Computed values

| compound | symmetry | functional | formation energy per atom [eV atom⁻¹] | measured |
|---|---|---|---|---|
| AlBr3 | P2_1/c | MACE-MPA-0 (a learned potential that was trained on PBE), at its own relaxed structure and not DFT's | -1.1 | formation enthalpy -526 kJ/mol, or -1.36 eV/atom (298 K) |
| EuCdGeSe4 | Ama2 | DFT (PBE) | -0.9 | - |
| kesterite Cu2ZnGeSe4 | - | vdW-DF3-opt2 | -0.3 | - |
| GaF3 | R-3c | revPBE+D3 | -2.5 | formation enthalpy -1163 kJ/mol (298 K) |
| ZrSnS3 | Pnma | r2SCAN0 | -1.3 | - |
| InCl3 | C2/m | PBE+D3 | -1.2 | formation enthalpy -537 kJ/mol (298 K) |
| β-K3AlF6 | - | DFT (PBE) | -3.2 | K3AlF6 (I41/a): formation enthalpy -3358.1 kJ/mol |
| L21 Ni2HfAl | - | revPBE | -0.6 | formation enthalpy -232.8 kJ/mol (high-temperature direct synthesis calorimetry) |
| Lu5Sn3 | P6_3/mcm | r2SCAN+rVV10 | -0.8 | - |
| A15 Nb3Al | Pm-3n | PBE+D3 | -0.2 | formation enthalpy -77 kJ/mol (powder, 298 K, Knudsen effusion vapour pressure) |
| cubic ScN | - | optB86b-vdW | -2.2 | formation enthalpy -284.5 kJ/mol (single crystal, 298 K) |
| KCu3S2 | C2/m | HSE06 hybrid DFT | -0.6 | - |
| RbCuZrS3 | Cmcm | LAK | -1.5 | - |
| full-Heusler Co2TiSi | - | rVV10 | -0.6 | formation enthalpy -245 kJ/mol (give or take 0.018, at 298 K, by direct synthesis calorimetry) |
| zinc-blende AgI | - | revPBE+D3 | -0.1 | formation enthalpy -14.91 kcal/mol (zinc blende (γ)) |
| tetragonal Pt2Si | - | HSE06 hybrid DFT | -0.9 | formation enthalpy -213 kJ/mol (298 K) |
| CsSc(SeO3)2 | Pnma | HSE06 hybrid DFT | -1.8 | - |
| Ca2Ge | Pnma | DFT-LDA | -0.7 | - |
| Gd5Si3 | P63/mcm | r2SCAN+rVV10 | -0.7 | - |
| L10 FePt | - | DFT-LDA | -0.1 | formation enthalpy -45.9 kJ/mol (give or take 0.02) |
| C15 HfZn2 | Fd-3m | vdW-DF2 | -0.1 | - |
| tetragonal TlS | I4/mcm | B3LYP | -0.3 | formation enthalpy -0.2732 eV/atom (298 K) |
| Ag2MoI4O14 | C2/c | DFT-LDA | -0.9 | - |
| SrIn2O4 | Pnma | revPBE | -1.8 | - |
| Li2Pd3B | P4_332 | vdW-DF3-opt2 | -0.4 | - |
| calcite-type FeCO3 | - | DFT (PBE) | -1.2 | formation enthalpy -740.6 kJ/mol (298 K) |
| NaIn(TeO3)2 | Pbca | revTPSS | -1.3 | - |
| tetragonal Mn2Sb | - | MACE-MPA-0 (a learned potential that was trained on PBE), at its own relaxed structure and not DFT's | 0.1 | formation enthalpy -7.8 kcal/mol (298 K) |
| Mo2S3 | P21/m | vdW-DF2 | -0.7 | formation enthalpy -387 kJ/mol, or -0.802 eV/atom (298 K) |
| K2CuNbS4 | Fddd | revPBE | -1.1 | - |
| CeB6 | Pm-3m | BEEF-vdW | -0.5 | formation enthalpy -351.46 kJ/mol, or -0.52038 eV/atom (298 K) |
| HgIn2Se4 | I-4 | r2SCAN+D4 | -0.6 | - |